First-principles data

## Bi2SeS2 (space group Pnma, No. 62)
r2SCAN+rVV10 results
density: 7.14 g/cm3
energy relative to the most stable decomposition products: 4 meV atom⁻¹
crystal binding energy relative to isolated atoms: 3.23 eV per atom

## ReBa2CsO6 (space group P2_1/c, No. 14)
HSE06 results
calculated band gap E_g: 3.37 eV

## NaAlSi (space group P4/nmm)
r2SCAN results
cell volume per atom: 20.6 Å³ per atom
measured: volume = 21.03 Å³/atom (diffraction)

## Sn2SrSe5 (space group Pbam, No. 55)
r2SCAN+rVV10 results
calculated band gap E_g: 0.56 eV

## K3Na3Bi7Te14 (space group P3m1)
r2SCAN+rVV10 results
cell volume per atom: 34.3 Å³ per atom

## Re4Al5Zn3O11N5 (space group R3m, No. 160)
r2SCAN results
formation enthalpy: -1.88 eV per atom

## Sr4AcAsSe4 (space group I4/m), (310) surface
r2SCAN+rVV10 results
E_vac − E_VBM: 3.48 eV

## Lu16Zr15O55BF (space group Pm, No. 6)
r2SCAN results
calculated band gap E_g: 4.24 eV

## Sr8O7 (space group Fm-3m, No. 225)
HSE06 results
calculated band gap E_g: 1.07 eV

## InCd2Mg5TlSe8 (space group P2/m, No. 10)
r2SCAN results
shear modulus G: 17 GPa
elastic modulus (E): 45 GPa

## HgMg3B6O13 (space group Cm, No. 8)
r2SCAN results
cell volume per atom: 9.4 Å³ per atom

## LiRbO (space group Pnma, No. 62)
r2SCAN results
average surface energy γ_avg of the Wulff particle: 0.41 J/m^2
fractional area of the dominant set of symmetry-equivalent faces on the Wulff polyhedron: 28 %
Wulff shape flatness: 1.48
elongation of the equilibrium crystal shape: 1.13
sphericity of the equilibrium crystal shape: 0.91
formation energy of a 5-nanometer particle: -1.464 eV per atom

## NbBa2TlO6 (space group Fm-3m, No. 225), (210)-oriented surface
r2SCAN results
E_vac − E_VBM: 5.30 eV

## Ca2Sr2BaSi2N6 (space group C2/c, No. 15)
r2SCAN results
formation enthalpy: -1.25 eV per atom

## Mo6Na2Se3S3 (space group P2_1/m, No. 11)
r2SCAN+rVV10 results
density: 5.72 g/cm3
energy relative to the most stable decomposition products: 14 meV atom⁻¹
crystal binding energy relative to isolated atoms: 4.76 eV per atom
total DOS at the Fermi energy: 0.03 per eV per atom

## Cu4Pd12Se3S4 (space group I-43m)
r2SCAN results
formation enthalpy: -0.28 eV per atom